First-principles data

Task: estimate the HSE06 result for a neutral Se-on-Te antisite defect (site 1 of 3) in Pb₆SSe₂Te₃ (space group P3m1) (36 atoms per supercell, pure elements as reference) (remark: doubtful: it includes the strain energy of another functional's geometry).
Answer: formation energy -0.23 eV

Q: What does r2SCAN give for thallium bromide (TlBr) (space group P6₃/mmc)?
A: The formation energy is -1.04 eV/atom.
In experiments on TlBr (Pm-3m), the formation enthalpy is -173.2 kJ/mol (298.15 K).

Task: estimate the WC result for Al₅CoCu₄ (space group C2/m) (remark: doubtful: it includes the strain energy of another functional's geometry).
Answer: formation energy -0.28 eV/atom

Task: estimate the HSE06 result for RbKAuBi (space group Ama2).
Answer: theoretical widest gap near the Fermi level 1.475 eV and theoretical gap between filled and empty levels 1.475 eV

Q: What does r2SCAN give for B11 TiAg (space group P4/nmm)?
A: The volume is 17.1 Å³/atom.
As measured, TiAg (P4/mmm) has a volume of 17.17 Å³/atom (diffraction).

Q: What does PBEsol give for the (010) surface of Sr4Ag (space group Fdd2) (11.3 Å film)?
A: The density of states within about 0.2 eV of the Fermi level is 0.959 states/eV per atom.

Task: estimate the r2SCAN result for a (100)-oriented surface of PRuSrZn (space group P4/nmm) (11.8-Å-thick slab).
Answer: mean distance to the nearest neighbour 2.566 Å, distance between the film's outermost nuclei 10.29 Å and shortest distance between two atoms 2.277 Å

Q: What does HISS give for a (110)-oriented surface of nickel molybdate (NiMoO₄) (space group Cmcm) (9.4-Å-thick slab)?
A: The electron affinity is 2.98 eV.

Q: What does PBEsol give for a (010)-oriented surface of CoMo₂W₂ (space group Cm) (7.8-Å-thick slab)?
A: The work function is 4.02 eV.

Task: estimate the PET-OMAD-S (machine-learned potential) result for the (11-20) surface of Mg2Cd3S4Se (space group R3m) (8.2 Å film).
Answer: surface energy 0.45 J/m2

Q: What does HSE06+D3(BJ) give for a sheet of Ni2PTe2 (space group P63/mmc) (2 layers)?
A: The density of states within about 0.2 eV of the Fermi level is 0.378 states/eV per atom.

Q: What does LDA give for a neutral Zr-on-Bi antisite in Sc2Zr2BiAs (space group I4mm) (30-atom cell)?
A: The density of states within about 0.4 eV of the Fermi level is 0.904 states/eV per atom.

Task: estimate the GW (G₀W₀@r²SCAN) result for Cs-site Rb (5-fold site) in Cs₃MnO₃ (space group P1) (1/12 substitution).
Answer: theoretical widest gap near the Fermi level 3.074 eV and theoretical gap between filled and empty levels 3.074 eV

Task: estimate the BEEF-vdW result for Te-site Sb (site 2 of 3) in Pb₂SeTe (space group Pm) (1/6 substitution) (remark: doubtful: it includes the strain energy of another functional's geometry).
Answer: substitution energy 1.38 eV

Q: What does PBEsol give for a (11-20)-oriented surface of AuIn₂SbSn₂ (space group R-3m) (8.1-Å-thick slab)?
A: The work function is 4.35 eV.

Q: What does r²SCAN+SOC give for a (11-20)-oriented surface of LaSi₃Ta (space group P6₃/mmc) (6.2-Å-thick slab)?
A: The work function is 4.54 eV.

Q: What does PET-OMat-S (machine-learned potential) give for CuPt (space group I4₁/amd)?
A: The volume is 13.9 Å³/atom.

Task: estimate the optB88-vdW result for a (110)-oriented surface of AlTi₂W (space group P4/mmm) (11.4-Å-thick slab).
Answer: work function 4.79 eV

Task: estimate the PBEsol result for AlCoRu (space group F-43m).
Answer: density of states within about 0.4 eV of the Fermi level 0.946 states/eV per atom, spin polarisation near the Fermi level 1.02 % and largest spin moment on one atom 1.577 μB

Task: estimate the PBEsol result for Ca5Si2Bi (space group Fmmm).
Answer: density of states within about 0.4 eV of the Fermi level 0.358 states/eV per atom

Q: What does PBEsol+DMFT give for IMo₃Se₃ (space group R-3)?
A: The largest lasting moment of a d shell in the paramagnet is 0.156 μB and the largest instantaneous moment of a d shell is 1.724 μB.

Q: What does PBEsol give for a neutral W vacancy in LiYbW2O8 (space group P2/c) (48-atom cell) (remark: doubtful)?
A: The density of states within about 0.4 eV of the Fermi level is 1.508 states/eV per atom.

Q: What does LDA give for a (100)-oriented surface of Ge₂NSc₂Y₂ (space group I4/mmm) (10.6-Å-thick slab)?
A: The work function is 3.48 eV.

Q: What does HSE06 give for a neutral Al vacancy (10-fold site) in Ir2CuAl4 (space group R-3m) (49-atom cell)?
A: The density of states within about 0.4 eV of the Fermi level is 0.188 states/eV per atom.